DFT results

## ordered Mg0.75Zn0.25Se (P-43m, #215)
DFT-r2SCAN results
remark: no self-trapped carrier was found
self-trapping energy EST of a hole: 0.00 eV

## V2Mo2C3 (31-1) (C2/m, #12)
DFT-r2SCAN results
work function φ: 4.2 eV

## CuCd2InSe4 (Cm, #8)
the study of doping limits (r2SCAN+rVV10, against HSE06's band edges) results
E_CBM − E_pin for n-type doping: -0.24 eV
EF − EV at the p-type doping limit: 0.29 eV

## SbAsTe3 (C2/m)
r2SCAN+rVV10 results
ΔHf: -0.1 eV/atom

## Hg3BeTe4 (P-43m, #215)
G0W0@r2SCAN (with r2SCAN's spin-orbit coupling added) results
calculated G0W0+SOC direct band gap: 0.71 eV
calculated ΔEg (direct minus fundamental, SOC-corrected G0W0): 0.00 eV

## MnGa2O4 (Fd-3m, #227), neutral Mn vacancy defect, Mn-rich regime
r2SCAN+U results
energy of formation: 5.9 eV

## SiTe (R3m)
DFT-r2SCAN results
ΔHf: 0.3 eV/atom

## Ca8La8Mn7Fe8ZrO48 (P1, #1)
r2SCAN+U results
density ρ: 5.64 g/cm^3
decomposition energy (negative if stable): 10 meV/atom

## LaAl11 (210) (I41/amd, #141)
DFT-r2SCAN results
specific surface energy: 0.9 J/m2

## AgGa16Sn7O32 (Cm)
DFT-r2SCAN results
remark: the magnetic order is undecided
maximum local moment m_max: 0.15 μB
Js: 0.01 T

## VSiO3 (C2/c, #15)
r2SCAN+U results
compression modulus: 148 GPa

## YZr4N4 (I4/m), (001) surface
r2SCAN+rVV10 results
specific surface energy: 1.8 J/m2

## FeNi5 (C2/m, #12)
DFT-r2SCAN results
density ρ: 9.03 g/cm^3
decomposition energy (negative if stable): 41 meV/atom
cohesive energy (E_coh): 4.68 eV/atom
electronic density of states at the Fermi level N(EF): 0.87 per eV per atom

## fluoborite (Mg3(BO3)F3)
DFT-HSE06 results
calculated lowest direct bandgap: 7.66 eV

## alpha-BaZn2As2
DFT-HSE06 results
calculated E_gap: 0.7 eV
experiment: BaZn2As2 (tetragonal ThCr2Si2-type (beta), I4/mmm): band gap = 0.23 eV (ceramic, four-probe dc conductivity)

## Zr4Cu3 (I4/mmm, #139)
DFT-r2SCAN results
density ρ: 7.23 g/cm^3
decomposition energy (negative if stable): 38 meV/atom
cohesive energy (E_coh): 5.03 eV/atom
electronic density of states at the Fermi level N(EF): 0.68 per eV per atom